HSE06 hybrid DFT gives Be₂ZnN₂ (P3̄m1) a ΔHf of -0.64 eV atom⁻¹.
r2SCAN meta-GGA predicts that Li2CaPb (Fm-3m) has a net spin moment of 0.00 Bohr magnetons per atom.
r2SCAN meta-GGA predicts that Nb₂Pu₅O₁₂ (C2/m) has an atomic volume of 14.4 Å³/atom.
r2SCAN meta-GGA predicts that Ir₆WTm (P4/mmm) has an atomic volume of 15.2 Å³/atom.
r2SCAN meta-GGA gives Hf4ZnC2N (R-3m) a ΔHf of -1.11 eV atom⁻¹.
r2SCAN+D4 predicts that PtHg₃O₂Br₂ (C2/c) has a density of 10.11 g/cm^3 and a signed distance to the hull of all other phases (positive above) of 133 meV atom⁻¹.
r2SCAN meta-GGA predicts that PaTh₃O₈ (R3̄m) has a largest atom-resolved magnetic moment of 0.76 μ_B.
HSE06 hybrid DFT gives Ba2I3Br (C2/m) an atomic volume of 55.3 Å³/atom.
r2SCAN+D4 gives IrTeI (C2/m) a net spin moment of 0.00 Bohr magnetons per atom.
r2SCAN meta-GGA predicts that CdCoS2 (P3m1) has an energy gain of the lowest magnetic state found (collinear or noncollinear) over the trial's own order of 7.0 meV per magnetic atom, a noncollinear stabilization energy with the crystal structure held fixed of 3.6 meV per magnetic atom, an angle between the nearest non-collinear spins of 120 deg, an energy gain of noncollinear order over the lowest collinear state of 2.8 meV per magnetic atom, a stabilisation energy of non-coplanar magnetic order with respect to the lowest-energy planar or collinear order of 0.0 meV per magnetic atom and an energy gain of the most stable spin configuration, collinear or otherwise, over ferromagnetic alignment of 84 meV per magnetic atom.
r2SCAN meta-GGA gives zeta-phase Ta₄C₃ a ΔHf of -0.71 eV atom⁻¹.
r2SCAN meta-GGA gives Fe₆Li₅P₆ (Cmm2) a largest atom-resolved magnetic moment of 2.42 μ_B, a μ0M of 0.00 T and a magnitude of the spin polarisation P at the Fermi energy of 0.0 %.
the learned potential PET-MAD, at its own relaxed structure and not DFT's predicts that PdRb₂Te₄ (I4/mmm) has an equilibrium volume predicted by a machine-learned interatomic potential of 39.13 Å³/atom, an E_form (relaxed and evaluated with an ML potential) of -0.625 eV atom⁻¹ and an energy relative to competing phases after MLIP-only relaxation of 145 meV atom⁻¹.
r2SCAN linear response, Monte Carlo gives FeKSe₂ (C2/c) (transition: Néel) a linear-response Néel temperature TN of 337 K. In the lab, it shows a Néel temperature of 310 K (single crystal).
r2SCAN+rVV10 predicts that Mg₂SiS₄ (I4̄2m) has a density of 2.11 g/cm^3, a signed distance to the hull of all other phases (positive above) of 70 meV atom⁻¹ and a cohesive energy of 4.23 eV atom⁻¹.
r2SCAN meta-GGA gives ordered Sr₀.₅Ca₀.₅HfO₃ (P2₁/m) a ΔHf of -3.64 eV atom⁻¹.
DFT (PBE) gives CoVSi (Pnma) a net spin moment of 0.00 Bohr magnetons per atom.
r2SCAN+rVV10 gives rock salt RaO an atomic volume of 23.1 Å³/atom.
r2SCAN+U+rVV10 predicts that NiZnO₂ (P4/mmm) has a ΔHf of -1.42 eV atom⁻¹.
DD-r2SCANH with spin-orbit coupling gives ordered Hf₀.₇₅Ti₀.₂₅O₂ (I4̄2m) a calculated bandgap energy of 5.81 eV.
DFT (PBE) predicts that Mg₂SrSb₂ (P3̄m1) has a density of 4.10 g/cm^3, a signed distance to the hull of all other phases (positive above) of -163 meV atom⁻¹ and a cohesive energy of 2.77 eV atom⁻¹. Measurements on it find a density of 4.2 g/cm³ (Al2CaSi2 type, X-ray density).
r2SCAN meta-GGA predicts that double perovskite NbLuBa₂O₆ has an energy release (−ΔE) on reactive uptake of CO₂ of 1.60 eV per molecule and a gravimetric CO₂ uptake in the first step of 13.8 %.
HSE06 hybrid DFT predicts that TiLi₂N₂ (C2/c) has a net spin moment of 0.00 Bohr magnetons per atom.
RPBE predicts that CaCu5-type Ni₅Th (compare: unasked) has a RPBE equilibrium volume of 14.48 Å³/atom, an energy of formation E_f at the RPBE level of -0.403 eV atom⁻¹ and a RPBE max. site moment of 0.30 μ_B. As measured, it has a volume of 13.96 Å³/atom (diffraction) and a formation enthalpy of -208.8 kJ/mol (high-temperature direct synthesis calorimetry).
r2SCAN meta-GGA gives CuO (C2/c) a calculated direct band gap of 0.60 eV.
DFT (PBE) predicts that pyrochlore TaTlO₃ has a net spin moment of 0.00 Bohr magnetons per atom.
r2SCAN+rVV10 predicts that AcRbSiSe₄ (P2₁) has a density of 5.07 g/cm^3 and a cohesive energy of 4.43 eV atom⁻¹.
r2SCAN+rVV10 gives Ra₂Cs₃SbBr₄ (R3̄m) a net spin moment of 0.00 Bohr magnetons per atom.
HSE06 hybrid DFT predicts that Hf₂Lu₂O₇ (P1) has a ΔHf of -3.65 eV atom⁻¹.
r2SCAN+rVV10 predicts that TaRb₃S₄ (Pnma) has a calculated bandgap energy of 3.18 eV.
r2SCAN+rVV10 predicts that Fe₂AcLaO₆ (R3̄) has a density of 7.78 g/cm^3, a signed distance to the hull of all other phases (positive above) of 2 meV atom⁻¹ and a cohesive energy of 6.35 eV atom⁻¹.
r2SCAN meta-GGA predicts that KTlF4 (P4/mmm) has an atomic volume of 15.1 Å³/atom.